First-principles data

With r2SCAN+rVV10, we obtain for the Pr-Pt compound PrPt (Pnma, No. 62) a cell length a of 7.391 Å, a unit-cell parameter b of 4.583 Å and a cell parameter along the c axis of 5.729 Å. When LuNi (Pnma) is measured, the formation enthalpy is -95 kJ/mol (give or take 0.023, by high-temperature direct synthesis calorimetry). Calculations on LuNi (Pnma) with revPBE+D3 yield a ΔE_f of -0.45 eV per atom. When Os (P63/mmc) is measured, the volume is 13.99 Å³/atom (diffraction). With optB88-vdW, we obtain for Os (P63/mmc) a mean atomic volume of 14.4 Å³/atom. Calculations on potassium zinc tin selenide (K2ZnSn2Se6) (P4/ncc, No. 130) with vdW-DF-cx yield a ΔE_f of -0.70 eV per atom. With DFT-r2SCAN, we obtain for hexagonal YSi2 a cohesive energy of 5.03 eV per atom. Experimentally, Fe2Zr (Fd-3m) has a volume of 14.83 Å³/atom (diffraction). Calculations on C15 Fe2Zr with revPBE yield a mean atomic volume of 14.8 Å³/atom. Calculations on W10O29 (P2/m) with r2SCAN+D3 yield a net magnetization of 0.00 μB/atom. With HSEsol, we obtain for ReCl3 (R-3m) (remark: it relaxed far from the starting structure) a calculated band-gap energy of 1.74 eV.